DFT results

crystal & space group & case & measured & theory & remark & result \\
\hline
Ga2TeSe & P-6m2 & - & - & MACE-MPA-0+D3(BJ) (machine-learned potential) & - & shear modulus (VRH average) 19.01 GPa; Young's modulus E in the Hill approximation 47.23 GPa; c11 72.26 GPa; c12 23.07 GPa; c13 12.99 GPa; c33 43.63 GPa \\
Ca₃MgMo₄O₁₆ & C2 & - & - & DFT-r2SCAN & doubtful & m_e* 5.02 m₀ \\
Pt₅SnP & P4/mmm & - & - & r2SCAN+rVV10 & - & volume 15.7 Å³ per atom \\
HgZnSeTe & R3m & - & - & PET-OMat-S (machine-learned potential) & - & minimum optical phonon frequency ω_min at the Γ point (imaginary modes negative) 29.03 1/cm \\
BeCaTe₂ & I4̄2d & - & - & MACE-MPA-0 (machine-learned potential) & - & minimum optical phonon frequency ω_min at the Γ point (imaginary modes negative) 41.05 1/cm \\
ZnV₂O₆ & C2 & -2% uniaxial strain parallel to [100] & unstrained ZnV2O6 (C2/m): smallest direct gap = 2.6 eV (powder, diffuse reflectance) & DFT-PBEsol & - & computed direct gap E_g,dir 2.509 eV \\
CSe₂ & Pa3̄ & at a pressure of 1 GPa & - & HSE06+D3 & - & computed bandgap 3.19 eV \\
PtNO₂F₆ & Cmmm & +1.6% uniaxial strain parallel to [010] & - & rev-vdW-DF2 & - & electronic density of states near the Fermi level (within about 0.2 eV) 0.710 states/eV per atom; spin polarization P close to the Fermi level -71.44 %; maximum local spin moment 0.455 μB; E_strained − E_unstrained 0.115 meV atom⁻¹; axial stress under uniaxial loading (tensile positive) 0.548 GPa \\